Within PBE+D3(BJ), a sheet of WMoS2Se2 (space group Pm) (1 layer) is found to have a calculated band gap of 1.54 eV. As measured, WMoS2Se2 (alloy, P63/mmc) has an optical gap of 1.74 eV (nanostructure, UV-Vis absorbance).

The (11-20) surface of CuPt-ordered InAlP2 (space group R3m) (8.1 Å film) was studied in HSE06@PBE, where its calculated band gap equals 2.18 eV. Experimentally, In0.5Al0.5P (zincblende random alloy, F-43m) has a smallest direct gap of 2.6 eV (film, low-temperature optical absorption).

Within LDA, a (11-20)-oriented surface of ordered Sn0.5Ge0.5Se0.5Te0.5 (space group R3m, rhombohedral) (6.3 Å slab) is found to have a calculated band gap of 0.43 eV.

Within r²SCAN, a sheet of BP (space group P63/mmc) (3 layers) is found to have a calculated band gap of 0.33 eV. In the lab, bulk BP (F-43m) shows a band gap of 2.1 eV (indirect).

Within HSE, the (110) surface of GeSiO4 (space group C2221) (10.2 Å film) (remark: doubtful: a label or description may not fit the structure that was computed) is found to have a calculated band gap of 5.65 eV.

Within HSE, Na6SbBi (space group P-6m2, hexagonal) is found to have a calculated band gap of 0.57 eV.

Within LDA, a sheet of Ge2BiSb3Te8 (space group Cm, monoclinic) (2 ML) is found to have a calculated band gap of 0.00 eV.

Within LDA, PtMg2Li (space group Fm-3m, cubic) is found to have a calculated band gap of 0.00 eV.

Within r2SCAN+SOC, a (100)-oriented surface of TlCu2Se2 (space group I4/mmm, tetragonal) (7.6 Å slab) is found to have a calculated band gap of 0.00 eV.

Within PW91, a (010)-oriented surface of Al3P2As (space group Imm2, orthorhombic) (5.9 Å slab) is found to have a calculated band gap of 0.17 eV.

Within HSE06@PBE, the (100) surface of CaPbB4C4 (space group I422) (5.4 Å film) is found to have a calculated band gap of 1.23 eV.

The (100) surface of FeCo2Ni2 (space group C2/m) (7.1 Å film) was studied in GGA-PBEsol, where its calculated band gap equals 0.00 eV.

A (010)-oriented surface of NiCoRu (space group P21/m, monoclinic) (6.4 Å slab) was studied in vdW-DF, where its calculated band gap equals 0.00 eV.

Within HSE06@PBE, InS (space group P63/mmc, hexagonal) is found to have a calculated band gap of 1.49 eV. When InS (orthorhombic, Pnnm) is measured, the band gap is 2.11 eV (single crystal, 10 K, optical absorption).

A sheet of GeSSe (space group P3m1) (1 layer) was studied in r2SCAN+D3(BJ), where its calculated band gap equals 0.41 eV.

Within r2SCAN0, Ga2AlIn2ScN6 (space group Cm, monoclinic) is found to have a calculated band gap of 3.22 eV.